PET-OMAD-S (machine-learned potential) gives AlB2-type ScB2 (P6/mmm) a shear modulus (Hill average) of 181.2 GPa, a Young's modulus (Hill average) of 405.8 GPa, an elastic constant C11 of 472.1 GPa, an elastic constant C12 of 53.68 GPa, an elastic constant C13 of 60.22 GPa and an elastic constant C33 of 328.7 GPa. When it is measured, the Young's modulus is 480 GPa (experiment quoted from Levchenko et al.).
DFT-PBEsol predicts that Ba₄SbCl₅ (Immm) has a shear modulus (Hill average) of 11.88 GPa, a Young's modulus (Hill average) of 31.04 GPa, a Poisson's ratio (Hill average) of 0.306, a longitudinal speed of sound in a polycrystal of 3.321 km/s and a transverse speed of sound in a polycrystal of 1.756 km/s.